DFT results

We ran PBE on the (100) facet of D022 ZrAl3 (4.0 Å thick layer) and found that its density of electronic states g(E) within roughly 0.2 eV on either side of the Fermi level is 1.016 states/eV per atom. When MgGe2O5 [P-1, No. 2] is calculated with r²SCAN, the volume is 10.1 Å^3/atom. We ran PBEsol+U on NaV2O4 [P2/m, No. 10] and found that its maximum atom-resolved spin moment is 1.474 μB. We ran PBEsol on the (010) facet of In2O3 [Pbcn, No. 60] (8.3 Å thick layer) and found that its CBM depth below vacuum is 6.01 eV. Experiment gives In2O3 (Ia-3) an electron affinity of 4.5 eV. When the (111) facet of Li2O [Fm-3m, No. 225] (7.9 Å thick layer) is calculated with HSE06@PBE, the CBM depth below vacuum is 0.91 eV. We ran PET-OMAD-S (machine-learned potential) on RuMo2IrSi8 [Cmmm, No. 65] and found that its K0 is 164 GPa. When Al8N5P3 [P3m1, No. 156] is calculated with PBE, the density of electronic states g(E) within roughly 0.4 eV on either side of the Fermi level is 0.054 states/eV per atom. We ran PBE on Si substituting for N (site 1 of 2) in YSc2N3 [C2/m] (1 in 15) and found that its cell length a is 5.817 Å, its lattice parameter b is 9.976 Å, its lattice parameter c is 3.343 Å, its ⟨dNN⟩ (dopant site, 6-fold coordination) is 2.556 Å and its change in cell volume per atom is 4.366 %. We ran r²SCAN on the (100) facet of Pb2SnSeTe2 [Imm2, No. 44] (8.9 Å thick layer) and found that its CBM depth below vacuum is 3.77 eV. We ran PBE on the (10-10) facet of TiTaC2 [R-3m, No. 166] (3.6 Å thick layer) and found that its density of electronic states g(E) within roughly 0.2 eV on either side of the Fermi level is 0.371 states/eV per atom. When cubic pyrochlore Ca2Ta2O7 is calculated with PBEsol, the volume is 12.9 Å^3/atom. When Ca2Ta2O7 (Fd-3m) is measured, the volume is 12.67 Å³/atom (diffraction). We ran PET-OMat-S (machine-learned potential) on a neutral arsenic-on-gallium antisite (AsGa) in In3GaPAs3 [Pmm2, No. 25] (relative to the pure elements, supercell of 32 atoms) and found that its E_f is 1.54 eV. We ran PBEsol on GaAl3PAs3 [Pm] (remark: doubtful) and found that its ε∞ (isotropic average) is 10.04 and its direction-averaged n(0) is 3.168. When HfZrCN [Pmn21] is calculated with MACE-MPA-0 (machine-learned potential), the K0 is 252 GPa. We ran PBE on W2CrReO12 [I4/mmm, No. 139] and found that its K0 is 216 GPa. When the (100) facet of Bi2O2S [I4/mmm, No. 139] (7.6 Å thick layer) is calculated with PBE+D3, the E_surf is 0.72 J/m². When O substituting for N (site 1 of 3) in Sc3In2N5 [C2/m] (1 in 15) is calculated with PBEsol, the ΔE_sub is -2.19 eV. When Sc2GaAlN4 [P3m1, No. 156] is calculated with HSEsol, the calculated Eg is 3.96 eV. We ran PBEsol on the (010) facet of WMo4C5 [Amm2, No. 38] (21.7 Å thick layer) and found that its E_surf is 3.78 J/m². When In3AlGa2N6 [Cm, No. 8] is calculated with PET-MAD-S 1.6+D3(BJ) (machine-learned potential), the formation energy is -0.54 eV/atom. We ran rev-vdW-DF2 on rhombohedral graphite (C) [R-3m] (under -0.75% of biaxial strain in the (0001) plane) and found that its cell length a is 2.447 Å and its lattice parameter c is 9.960 Å. Experiment gives unstrained C (graphite, rhombohedral (β), R-3m) a = 2.46, c = 10.1 Å. When the (11-20) facet of NaBiS2 [R-3m, No. 166] (6.0 Å thick layer) is calculated with LDA, the CBM depth below vacuum is 4.30 eV. We ran SevenNet-l3i5 (machine-learned potential) on the (0001) surface of EuCd2As2 [P-3m1] (14.5 Å film) and found that its E_surf is 0.38 J/m². When a substitutional zirconium impurity at the hafnium site (ZrHf) (next to 6 N) in Hf2NbCN2 [P3m1, No. 156] (substituted fraction x = 1/8) is calculated with PBEsol, the ΔE_sub is 0.08 eV.